The (010) surface of MgSiP2 [Pna21] (4.0 Å film) was studied in HSE06@PBE, where its electron affinity (EA) equals 4.0 eV.
Within PBE, YLa [P3m1] is found to have an atomic volume of 35 Å3/atom.
Within r2SCAN+rVV10, substitutional Sn on the Ti site (SnTi) in TiHfCO [R3m] (1 in 7) (remark: doubtful: it includes the strain energy of another functional's geometry) is found to have a substitution energy of 4.6 eV.
Within SevenNet-l3i5 (machine-learned potential), a (0001) slab of quartz (silicon(IV) oxide) [P3221] (7.3 Å film) is found to have a surface energy γ of 2.2 J m⁻². When SiO2 (quartz, P3121) is measured, the mean surface energy is 0.78 J/m² (powder).
IrSr3NaO6 [R-3c] was studied in LDA, where its DOS near E_F (about ±0.4 eV) equals 0.508 states/eV per atom, its spin polarization around the Fermi energy equals -23.67 % and its maximum local spin moment equals 0.675 μ_B.
A (100) slab of HgZn2Mg3O6 [C2] (14.7 Å film) was studied in PBE0+D4, where its calculated minimum direct band gap equals 3.424 eV.
Within r2SCAN+rVV10, an ultrathin sheet of MoPI [P63mc] (4 layers) is found to have a DOS near E_F (about ±0.2 eV) of 0.369 states/eV per atom.
LiNbO3-type manganese metastannate was studied in PBE (remark: not the ground state), where its formation energy equals -1.5 eV/atom.
Within PBE, a (11-20) slab of In5P3Sb2 [R3m] (6.5 Å film) is found to have an ionization potential of 4.9 eV.
AlZr2Sb [Pmn21] was studied in PBEsol, where its atomic volume equals 21 Å3/atom.
A (010) slab of Ti2W3NbC6 [C2/m] (13.8 Å film) was studied in PET-OMAD-S (machine-learned potential), where its surface energy γ equals 3.0 J m⁻².
Within LDA, a (010) slab of Al4PAs3 [Cm] (10.0 Å film) is found to have an ionization potential of 5.5 eV.
A neutral missing Zn atom (VZn) in cubic perovskite rubidium trifluorozincate (35-atom cell) was studied in r2SCAN, where its average outward displacement of the defect's nearest neighbors equals 0.272 Å and its largest host-atom relaxation distance equals 0.275 Å.
silver(I) nitrite [Imm2] was studied in r2SCAN+D3(BJ), where its atomic volume equals 13 Å3/atom. As measured, it has a volume of 14.10 Å³/atom (diffraction).
Within PBEsol, a (11-20) slab of SnGeSeTe [R3m] (6.3 Å film) is found to have an ionization potential of 4.5 eV.
Within MACE-MPA-0+D3(BJ) (machine-learned potential), substitutional Te on the Cl site (TeCl) (site 2 of 2) in RbCsO6Cl2 [R3m] (1 in 6) is found to have a substitution energy of -1.8 eV.
Ga2In2P2SbAs [Pm] was studied in r2SCAN, where its formation energy equals -0.3 eV/atom.
Within PBE+D3(BJ), a sheet of Sc2SeTe2 [R-3m] (1 layer) is found to have an ionization potential of 5.1 eV.
Substitutional Zr on the Hf site (Zr_Hf) (site 3 of 5) in VHf5C2N4 [Cm] (1 in 15) was studied in PBEsol, where its DOS near E_F (about ±0.4 eV) equals 0.299 states/eV per atom and its spin polarization around the Fermi energy equals 2.61 %.
A (110) slab of zinc blende aluminum monophosphide (9.7 Å film) was studied in HSE06, where its electron affinity (EA) equals 4.6 eV.
An ultrathin sheet of SnGeSe2 [Pmc21] (3 layers) was studied in rev-vdW-DF2, where its energy of cleavage equals 0.5 J m⁻².
Within HSEsol, Cd2ZnMg3S3Se3 [P31m] is found to have a calculated band gap of 2.6 eV.
Within PBE+D3, substitutional Te on the I site (TeI) in Ba2OI2 [Ibam] (25% Te) is found to have a total spin magnetic moment of the cell of 1 μ_B and a maximum local spin moment of 0.296 μ_B.
An ultrathin sheet of ScBi2SbSe2Te4 [Pm] (1 layer) was studied in HSE06, where its calculated band gap equals 1.4 eV.